Benchmark for NdC3O6H3 (R3m)

Lattice constant a: calculated: DFT-PBEsol 10.55 Å | lab: 10.592 Å (296 K, diffraction)
Volume: calculated: r²SCAN+rVV10 10.02 Å³/atom; DFT-PBEsol 9.959 Å³/atom; PET-OMat-S (machine-learned potential) 10.51 Å³/atom; DFT (r2SCAN) 10.16 Å³/atom | lab: 10.12 Å³/atom (296 K, diffraction)
Lattice constant c: calculated: DFT-PBEsol 4.026 Å | lab: 4.064 Å (296 K, diffraction)